Task: estimate the MACE-MPA-0 (machine-learned potential) result for Zr₄MoCN₄ (Imm2).
Answer: bulk modulus B0 256 GPa

Task: estimate the r2SCAN+D3(BJ) result for C20H10N2 (P-1) (at 2 GPa) (remark: doubtful).
Answer: direction-averaged hole mass mh (harmonic mean) 2.414 mₑ

Q: What does BEEF-vdW give for Eu₂BiSb₂ (Immm) (+2% uniaxial strain along [010])?
A: The magnetization M is 2.73 μB per atom.

Task: estimate the r²SCAN result for CoRh6Pd (P4/mmm) (remark: doubtful).
Answer: formation energy per atom 0.07 eV atom⁻¹

Task: estimate the LDA result for V7Cu (Im-3m).
Answer: computed E_gap 0.00 eV

Q: What does HSE06 give for MgNiO2 (Pmmm)?
A: The CBM effective mass is 1.08 mₑ.

Task: estimate the PBEsol result for Ba2Au3P3 (Immm).
Answer: formation energy per atom -0.63 eV atom⁻¹

Q: What does PBEsol give for Ca₄SbBr₅ (C2/m)?
A: The CBM effective mass is 0.44 mₑ.

Task: estimate the r²SCAN result for CoFeAs (P4/nmm).
Answer: magnetization M 0.80 μB per atom

Q: What does rev-vdW-DF2 give for Mo₃WTe₈ (Imm2) (-2.4% uniaxial strain along [100], other dimensions held)?
A: The uniaxial stress (tension positive) is -3.407 GPa.

Task: estimate the LDA result for PbMgSeTe (P2/m) (remark: doubtful: it includes the strain energy of another functional's geometry).
Answer: formation energy per atom -0.67 eV atom⁻¹

Experiment gives GaAs (F-43m) a hole mass of 0.5 m_e (298 K).
Q: What does r²SCAN give for WZ gallium arsenide?
A: The direction-averaged hole mass mh (harmonic mean) is 0.140 mₑ and the median optical transition energy is 4.151 eV.

Q: What does EAM (force field) give for Mo2WPt6Cu3 (Cmmm) (+1% biaxial strain in the (001) plane)?
A: The V/N is 14.5 Å^3/atom.

Q: What does SevenNet-l3i5 (machine-learned potential) give for GdNi₂P₂ (I4/mmm)?
A: The formation energy per atom is -1.05 eV atom⁻¹.

Q: What does PET-OMat-S (machine-learned potential) give for CaYFe2O5 (P4/mmm)?
A: The G_VRH is 46.72 GPa, the isotropic Young's modulus in the Voigt–Reuss–Hill (VRH) scheme is 124.3 GPa, the C11 is 218.5 GPa, the C12 is 160.4 GPa, the C13 is 68.54 GPa and the C33 is 140.2 GPa.

Task: estimate the HSE06 result for LiAgCrO₄ (I-4) (+3.6% uniaxial strain along [001]).
Answer: average lateral strain -1.651 %

Task: estimate the PET-MAD-S 1.6+D3(BJ) (machine-learned potential) result for Pb2Cd2SSe3 (Cm) (at 3 GPa).
Answer: V/N 23.8 Å^3/atom

Task: estimate the SevenNet-0 (machine-learned potential) result for Mn₃AuN (P-4m2) (remark: doubtful).
Answer: formation energy per atom -0.19 eV atom⁻¹

Q: What does r²SCAN give for OsSnPb (Ima2)?
A: The computed E_gap is 0.00 eV.

Task: estimate the MACE-MPA-0 (machine-learned potential) result for Cr₂RhPt (Cmmm) (remark: not the ground state).
Answer: V/N 13.8 Å^3/atom

Task: estimate the PBEsol result for In₃Ga₄P₄As₃ (R3m).
Answer: formation energy per atom -0.26 eV atom⁻¹

Q: What does RPA@r2SCAN give for WP (I41md)?
A: The ΔE (vs. Pnma phase) is 12.58 meV per atom.

Q: What does vdW-DF give for SnSiO4 (P312) (P312 order with 88% unlike pairs) (remark: doubtful: it includes the strain energy of another functional's geometry)?
A: The formation energy per atom is -1.91 eV atom⁻¹.

Q: What does r²SCAN give for MoReS2Te2 (Imm2)?
A: The computed E_gap is 0.00 eV.

Task: estimate the PBEsol result for Al₅Sb₃Se₃ (Pmm2).
Answer: CBM effective mass 0.20 mₑ

In the lab, Rb2SnCl6 (Fm-3m) shows an optical gap of 4.42 eV (powder, diffuse reflectance).
Task: estimate the BLYP result for vacancy-ordered double perovskite rubidium hexachlorostannate.
Answer: computed E_gap 2.30 eV

Task: estimate the PBEsol result for K₂CaH₄ (I4/mmm).
Answer: computed E_gap 3.20 eV

Task: estimate the PBEsol result for Li₂PtIn (F-43m).
Answer: C44 48.87 GPa and νH 0.365

Q: What does PBEsol+U+SOC give for Sc₄SnSiS₂ (I-4m2)?
A: The electronic DOS in a window of about ±0.2 eV centered on the Fermi energy is 0.260 states/eV per atom.

Q: What does r²SCAN give for W₅Mo₃ (P4/mmm)?
A: The cell parameter a is 3.161 Å, the lattice parameter c is 12.66 Å, the theoretical density is 15.85 g/cm³ and the mean nearest-neighbour distance is 2.738 Å.

Task: estimate the HSE06 result for CoCu₆Al₇ (P2/m) (+1.5% biaxial strain in the (001) plane) (remark: doubtful: the k-mesh, or the interpolation on it, may be too coarse).
Answer: electronic DOS in a window of about ±0.4 eV centered on the Fermi energy 0.192 states/eV per atom

Task: estimate the vdW-DF2 result for Pt₅NiGeSi₂ (I-4m2).
Answer: electronic DOS in a window of about ±0.2 eV centered on the Fermi energy 0.324 states/eV per atom